crystal & space group & system & theory & remark & result & observed \\
\hline
Ba2PBr & R-3m & - & EV93 & - & mean electron mass 0.56 electron masses & - \\
VTiPtSe6 & P3m1 & - & r2SCAN+rVV10 & - & net moment 0.1 μB per atom & - \\
Mg6GeO8 & Fm-3m & (001)-plane biaxial strain: -1.6% & PBEsol & - & hole mass (harmonic mean over directions) 1.226 m_e; energy relative to the unstrained cell 5.104 meV/atom; mean in-plane stress, positive in tension -5.095 GPa & - \\
Hf4AuGeC2 & P-6m2 & (0001)-plane biaxial strain: +1.5% & PET-OMat-S (machine-learned potential) & - & energy relative to the unstrained cell 5.756 meV/atom; mean in-plane stress, positive in tension 3.799 GPa & - \\
InAsS3Se & P1 & - & PBEsol & - & mean electron mass 0.80 electron masses & - \\
montroydite (HgO) & - & (010)-plane biaxial strain: -2.4% & ωB97X & - & theoretical smallest direct gap 7.932 eV & - \\
Ge2BiSbS6 & Cm & - & PBEsol & - & mean electron mass 0.27 electron masses & - \\
HfSi2O6 & C222 & at 5 GPa & r2SCAN & - & theoretical band gap 5.6 eV & - \\
Co2Pt2PdNi & P4mm & +1.5% (001) biaxial strain, out-of-plane dimension fixed & PBEsol+SOC & - & net moment 0.9 μB per atom & - \\
InGaN2 & P-3m1 & - & PBEsol & - & theoretical band gap 0.3 eV & In0.5Ga0.5N (alloy, wurtzite, P63mc): band gap = 1.75 eV (film, 295 K, optical absorption) \\
ordered Ba0.5Sr0.5AuSCl & P4mm & - & TM & doubtful: it includes the strain energy of another functional's geometry & energy of formation -1.4 eV per atom & - \\
BeCu2SnSe4 & Aem2 & - & r2SCAN & - & density of states within about 0.4 eV of the Fermi level 0.239 states/eV per atom; energy relative to the I-4 order 71.57 meV/atom & - \\